DFT-PBEsol run on GdRu2 (Fd-3m, no. 227) (remark: not the ground state) finished: net spin moment = 0.00 Bohr magnetons per atom [experimental value: GdRu2 (C14, P63/mmc): saturation moment per atom 2.12 μB]
DFT (r2SCAN) run on rutile TiO2 (P42/mnm), +1.5% biaxial strain in the (001) plane finished: hole conductivity effective mass (directional harmonic mean) = 4.303 m0, energy relative to the unstrained structure = 5.402 meV atom⁻¹, mean in-plane stress σ∥ (positive = tensile) = 5.401 GPa [experimental value: unstrained TiO2 (anatase, I41/amd): hole mass 0.8 m_e]
SCAN run on orthorhombic CrVO4 (Cmcm), -0.5% uniaxial strain along [001] finished: net spin moment = 0.50 Bohr magnetons per atom
DFT-PBE run on AlC2MoTi2 (P63mc, no. 186), at p = 5 GPa finished: cell volume per atom = 12.1 Å³/atom
DFT (r2SCAN) run on BiHf2KO6 (Pmm2, no. 25) finished: theoretical band gap Eg = 3.59 eV
DFT (LDA) run on MoTe4V (P-6m2, no. 187) finished: net spin moment = 0.10 Bohr magnetons per atom
GW (G0W0 from PBEsol) run on CuPt-ordered In0.5Al0.5P (R3m, no. 160), ε_biax = -4.5% in the (0001) plane finished: theoretical band gap Eg = 1.36 eV [experimental value: In0.5Al0.5P (zincblende random alloy, F-43m): smallest direct gap 2.6 eV (film, low-temperature optical absorption)]
DFT-PBE run on ordered Na0.25Li1.75O (P-43m, no. 215), sheared by +1.5% between the [110] and [001] axes finished: theoretical direct band gap = 4.434 eV
PET-OMat-S (machine-learned potential) run on Li7TaO6 (R3), +1.5% uniaxial strain along [1-100] finished: energy relative to the unstrained structure = 0.808 meV atom⁻¹, σ (uniaxial, tension positive) = 1.795 GPa
DFT-PBE run on ordered Hg0.375Zn0.625Se (Pm, no. 6), ε_biax = -1% in the (001) plane finished: maximum first-shell Se–neighbour separation r_max = 2.687 Å, strain along the (001) plane normal = 0.718 %
DFT-PBE run on wurtzite AlN (P63mc) finished: C13 = 99.73 GPa, C33 = 352.3 GPa, C44 = 110.1 GPa [experimental value: C13 100 GPa, C33 395 GPa (wurtzite), C44 125 GPa]
MACE-MPA-0+D3(BJ) (machine-learned potential) run on GaO3Sc (P63/mmc, no. 194) finished: heat of formation = -2.92 eV/atom